PW91 run on wurtzite AlN (space group P63mc) finished: bulk modulus = 195 GPa [experimental value: bulk modulus = 209.5 GPa (wurtzite, derived from measured elastic constants)]
r2SCAN+rVV10 run on vacancy-ordered double perovskite Cs2PtI6, biaxially strained by +2.4% in the (111) plane finished: V/N = 42.1 Å3/atom [experimental value: unstrained Cs2PtI6 (Fm-3m): volume = 40.73 Å³/atom (diffraction)]
SevenNet-l3i5+D3(BJ) (machine-learned potential) run on matlockite-type CaHBr, biaxially strained by -1% in the (001) plane finished: strain energy = 0.965 meV per atom, direction-averaged in-plane stress σip (positive for tension) = -0.819 GPa
SevenNet-l3i5 (machine-learned potential) run on cubic ordered Sn0.125Ge0.875 (space group P-43m) finished: V/N = 25.0 Å3/atom